Simulation summary

Compound, Symmetry, Case, Theory, Volume per atom [Å³/atom], experiment
Ba2ZrTiO6, P4/mmm, -, DFT (PBEsol), 13.6, -
ordered In0.2Sc0.8N, I4/m, -, r2SCAN meta-GGA, 11.7, -
W2Ru3Ni, Cm, -, DFT (PBEsol), 13.8, -
Rb3VTe4, I-43m, -, PET-OMAD-S (machine-learned potential), 40.4, -
TiRhCu2, I4/mmm, +1.5% uniaxial strain along [100], DFT (PBEsol), 12.8, -
MgVF6, C2/m, C2/m order with 100% unlike pairs, HSE06 hybrid DFT, 13.6, -
Ba2Cu4Sn3Bi, P-4m2, +1% biaxial strain in the (100) plane, DFT (PBEsol), 23.5, -
CeS2, P4/nmm, -, r2SCAN meta-GGA, 21.3, CeS2 (Pnma): volume 22.42 Å³/atom (diffraction)